formula; space group; case; functional; result; lab value
Ga3Fe13; Amm2, No. 38; -; r2SCAN+DMFT at 600 K with a fixed double counting, paramagnetic; "DMFT bandgap Eg in the PM phase 0.0 eV; largest single-axis instantaneous local moment from dynamical mean-field theory 2.58 μB; largest screened local moment along one axis from paramagnetic DMFT 2.27 μB"; -
CuLiO; I4/mmm, No. 139; -; derived from r2SCAN and from the RPA on the volume (on r2SCAN's orbitals); contraction due to the RPA correction -2.2 %; -
BeAg2SiTe4; I-4, No. 82; -; r2SCAN+rVV10; K0 53 GPa; -
Al3Nd2Si(110); Pmm2, No. 25; -; r²SCAN; vacuum work function 3.83 eV; -
SrMo2O4; I41/amd; -; r2SCAN+U; "shear modulus μ 18 GPa; Young's modulus 51 GPa"; -
V5Cr; Cmmm; u: 2.3, j: 0.9, double counting: fixed, bands: pbesol, kelvin: 600; PBEsol+DMFT at 600 K with U = 2.3 eV, J = 0.9 eV and a fixed double counting; DMFT magnetic-ion character of the band-edge states (lesser of the two edge values, 0 if there is no gap or a broad band defines it) 0.00 %; -
calcite-type indium orthoborate; -; -; r²SCAN; "density 5.50 g cm⁻³; energy above the lowest-energy combination of other phases -90 meV/atom; cohesive energy 5.71 eV atom⁻¹"; -
Ba3Si6O12N2; P-3, No. 147; -; r2SCAN+rVV10; theoretical bandgap 5.27 eV; optical gap = 5.25 eV (powder, Tauc plot with exponent 1/2, diffuse reflectance)
GaSiO3; I41/a; -; HSE06; theoretical bandgap 4.37 eV; -
YSbS4; P-1, No. 2; -; HSE06; "theoretical min. direct gap 2.38 eV; theoretical band gap with SOC 2.38 eV"; -
alpha-Zr; P63/mmc; no spin; r²SCAN; theoretical bandgap 0.00 eV; Zr (P63/mmc): band gap = 0 eV (a metal, no gap)
AlNb4C2; P63/mmc, No. 194; -; derived from r2SCAN and from the RPA on formation and cohesion (on r2SCAN's orbitals); unsigned error in the DFT E_form relative to RPA 0.012 eV atom⁻¹; -